{"compound": "ScGaAl2N4", "space_group": "P4mm", "method": "PET-MAD-S 1.6 (machine-learned potential)", "volume per atom [Å³ per atom]": 9}
{"compound": "MoZrTiN3", "space_group": "I4mm", "method": "GGA-PBEsol", "volume per atom [Å³ per atom]": 10}
{"compound": "Nb3Mo", "space_group": "Fm-3m", "method": "PET-OMAD-S (machine-learned potential)", "volume per atom [Å³ per atom]": 17}
{"compound": "half-Heusler ZrNiGe", "space_group": "F-43m", "method": "PET-OMat-S (machine-learned potential)", "volume per atom [Å³ per atom]": 17}
{"compound": "6H-SiC", "method": "PET-OMat-S (machine-learned potential)", "volume per atom [Å³ per atom]": 10, "lab value": "volume 10.36 Å³/atom (6-layer polytype, diffraction)"}
{"compound": "Y2B", "space_group": "R-3m", "method": "r2SCAN+rVV10", "volume per atom [Å³ per atom]": 26}
{"compound": "MgGeN2", "space_group": "P3m1", "system": "-0.75% (0001) biaxial strain", "method": "AM05", "volume per atom [Å³ per atom]": 12}
{"compound": "ZrSiC2", "space_group": "P3m1", "method": "r²SCAN", "volume per atom [Å³ per atom]": 13}
{"compound": "B2NP", "space_group": "Amm2", "system": "-3% uniaxial strain along [100]", "method": "PBE+D3(BJ)", "volume per atom [Å³ per atom]": 10}
{"compound": "α-NiS", "space_group": "P63/mmc", "system": "at p = 15 GPa", "method": "r²SCAN", "volume per atom [Å³ per atom]": 12, "lab value": "NiS (P63/mmc) at ambient pressure: volume 13.60 Å³/atom (diffraction)"}
{"compound": "Mg3In2", "space_group": "R-3m", "method": "GGA-PBEsol", "volume per atom [Å³ per atom]": 23}
{"compound": "fluorite-type SrCl2", "system": "at p = 1.5 GPa", "method": "DFT-LDA", "volume per atom [Å³ per atom]": 25, "lab value": "SrCl2 (Fm-3m) at ambient pressure: volume 28.30 Å³/atom (diffraction)"}
{"compound": "Ta2Si", "space_group": "I4/mcm", "system": "at 16 GPa", "method": "PET-OMAD-S (machine-learned potential)", "volume per atom [Å³ per atom]": 15}
{"compound": "ScInAlN3", "space_group": "P3m1", "system": "+3% strain applied along the [0001] axis", "method": "PET-OMat-S (machine-learned potential)", "volume per atom [Å³ per atom]": 11}
{"compound": "B2 AuZn", "space_group": "Pm-3m", "method": "r²SCAN", "volume per atom [Å³ per atom]": 16, "lab value": "volume 16.23 Å³/atom (diffraction)"}
{"compound": "LaRhGe3", "space_group": "I4mm", "method": "PET-OMat-S (machine-learned potential)", "volume per atom [Å³ per atom]": 20}
{"compound": "alpha-GeTe", "space_group": "R3m", "system": "-1% biaxial strain in the (0001) plane", "method": "rSCAN", "volume per atom [Å³ per atom]": 28, "lab value": "unstrained GeTe (Fm-3m): volume 27.27 Å³/atom (diffraction)"}
{"compound": "MoSb", "space_group": "P-6m2", "method": "WC", "volume per atom [Å³ per atom]": 19}
{"compound": "CaBe2P2", "space_group": "P-3m1", "method": "PET-OMat-S (machine-learned potential)", "volume per atom [Å³ per atom]": 16}
{"compound": "Ti2CAl MAX phase", "method": "GGA-PBEsol", "volume per atom [Å³ per atom]": 14}
{"compound": "NiRu", "space_group": "R-3m", "method": "r²SCAN", "volume per atom [Å³ per atom]": 12}
{"compound": "body-centered cubic W", "method": "GGA-PBEsol", "volume per atom [Å³ per atom]": 16, "lab value": "volume 15.85 Å³/atom (298 K, diffraction)"}
{"compound": "PtSnO2", "space_group": "R-3m", "method": "r²SCAN", "volume per atom [Å³ per atom]": 15}
{"compound": "LaPb3", "space_group": "Pm-3m", "method": "optB88-vdW", "volume per atom [Å³ per atom]": 32, "lab value": "volume 30.16 Å³/atom (diffraction)"}